First-principles data

rhombohedral Cd4Zn3Te7 in R3m by revPBE0+SOC => theoretical min. direct gap 2.056 eV
AgTlS2 in P-4m2 by DFT-HSE06 => theoretical min. direct gap 0.423 eV
rhombohedral ordered Cd0.8Hg0.2S0.2Te0.8 in R3m by DFT-HSE06 => theoretical min. direct gap 0.727 eV, hole effective mass (harmonic mean over directions) 0.196 m0
orthorhombic BaTe3 in Cmcm by DFT-HSE06 => theoretical min. direct gap 0.535 eV
monoclinic ordered AlP0.25As0.75 in Pm by DFT-HSE06 => theoretical min. direct gap 2.414 eV
tetragonal Cu2ZnI4 in I-42m, -1% uniaxial strain along [100] by DD-RSH-CAM => theoretical min. direct gap 4.143 eV [experiment: Cu2ZnI4 (I-42m): band gap 3.1 eV (film, optical absorption)]
CdIn2Te4 in I-42m by DD-RSH-CAM => theoretical min. direct gap 1.483 eV [experiment: CdIn2Te4 (I-4): smallest direct gap 1.25 eV]
BeCN2 in I-42d, at 3 GPa by evGW0@PBEsol => theoretical min. direct gap 7.100 eV
rock salt CdS by SCAN0 => theoretical min. direct gap 3.749 eV [experiment: CdS (P63mc): band gap 2.5 eV]
trigonal GeBi4Te7 in P-3m1, -0.8% uniaxial strain along [11-20] by evGW0@PBEsol => theoretical min. direct gap 0.797 eV [experiment: unstrained GeBi4Te7 (P-3m1): band gap 0.22 eV (0 K)]
rhombohedral CsVCl6 in R-3 by DFT-HSE06 => theoretical min. direct gap 2.086 eV
orthorhombic Rb2AuAs in Cmcm by DFT-r2SCAN => theoretical min. direct gap 1.258 eV
MgAs2O6 in P-31m, -0.8% uniaxial strain along [11-20] by DFT-PBEsol => theoretical min. direct gap 3.380 eV
cubic Ba3AsBr3 in Pm-3m, on the lattice of Sr3AsBr3 by DFT-HSE06 => theoretical min. direct gap 1.109 eV
monoclinic LaS2 by DFT-r2SCAN => theoretical min. direct gap 1.420 eV
rhombohedral Ca3SiO5, -0.5% uniaxial strain along [0001] by DFT-r2SCAN => theoretical min. direct gap 3.803 eV